DFT results

Formula; Space group; Case; experiment; Theory; Remark; Cell volume per atom [Å^3/atom]
CuPt-ordered InGaSb2; R3m; -0.75% biaxial strain in the (0001) plane; -; PET-OMat-S (machine-learned potential); -; 33.0
CdAl; R-3m; -; -; PET-MAD-S 1.6 (machine-learned potential); doubtful: it relaxed to a cell whose proportions differ from the given one's by over 8%; 18.9
face-centered cubic aluminum; -; at 12 GPa; Al (Fm-3m) at ambient pressure: volume 16.60 Å³/atom (diffraction); r²SCAN; -; 14.3
tetragonal HfTi2N3; #139; -1.2% biaxial strain in the (100) plane; -; GGA-PBE; -; 10.2
tetragonal CoCrSbO6; #102; -; -; PBE+U; -; 10.7
monoclinic NiCu2Al; #10; -0.5% biaxial strain in the (001) plane; -; GGA-PBE; -; 12.1
trigonal In3AlGa2N6; #157; +3% uniaxial strain along [0001]; -; GGA-PBEsol; -; 13.4
Pb5ZnS4Se2; Amm2; -; -; rev-vdW-DF2; -; 25.9
trigonal Mg2Hg4S3Se3; #156; -; -; PET-MAD-S 1.6 (machine-learned potential); -; 26.8
rhombohedral Fe6Au13Al7; #148; -; -; GGA-PBE; -; 16.0
rhombohedral RbLaS2; #166; +2% biaxial strain in the (0001) plane; unstrained RbLaS2 (R-3m): volume 30.54 Å³/atom (293 K, diffraction); PET-OMat-S (machine-learned potential); -; 31.9
rhombohedral NaLiTaNbO6; #146; -1.5% biaxial strain in the (11-20) plane; -; revPBE; -; 11.8